Computed values

crystal  symmetry  case  theory  remark  atomic volume [Å^3/atom]  expt.
LiCoC₂O₆  R3̄, No. 148  -  r²SCAN  -  8.5  -
Sc2FeTl4Sn2  I4/mmm  -  DFT-LDA  doubtful  22.2  -
Nb₂Re₂S₇Te  Pm, No. 6  uniaxial strain ∥ [010]: +0.5%  r2SCAN+D3(BJ)  -  19.3  -
UAsTe  P4/nmm, No. 129  -  SevenNet-l3i5 (machine-learned potential)  -  25.1  volume 25.36 Å³/atom (diffraction)
Zr₂TiPtS₈  P2/m, No. 10  uniaxial strain ∥ [010]: +1.2%  rev-vdW-DF2  -  20.8  -
Ti3C2Si  P63/mmc  +2% biaxial strain in the (10-10) plane  GGA-PBEsol  -  12.1  unstrained Ti3C2Si (P63/mmc): volume 11.96 Å³/atom (diffraction)
AgCu₃  C2/m, No. 12  +2.4% equibiaxial strain in (001)  GGA-PBEsol  -  13.0  -
Li2CdIn  F-43m  -  DFT-LDA  -  17.5  -
Ti₄NbCo₅  P4/mmm, No. 123  -  SevenNet-0 (machine-learned potential)  -  13.5  -
Ba₃Pb₂Nb₄O₁₅  P3m1, No. 156  -  GGA-PBEsol  -  13.9  -
YSc4Ni5  P4/mmm  -  MACE-MPA-0 (machine-learned potential)  -  16.7  -
In₃AuAl₃Ge₂  P6̄2m, No. 189  +2.4% equibiaxial strain in (101̄0)  GGA-PBEsol  -  20.3  -
C3H6N8  P-1  at 2 GPa  BEEF-vdW  -  8.6  C3H6N8 (P-1) at ambient pressure: volume 8.57 Å³/atom (150 K, diffraction)
La₃Y₃Pd₈  R3, No. 146  -  r²SCAN  -  22.1  -
Ta₂VWC₃  Cm, No. 8  -  GGA-PBEsol  -  11.4  -
Cu₃Sn  P6₃/mmc, No. 194  +1.2% equibiaxial strain in (112̄0)  PET-MAD-S 1.6 (machine-learned potential)  -  14.2  unstrained Cu3Sn (Cmcm): volume 14.29 Å³/atom (293 K, diffraction)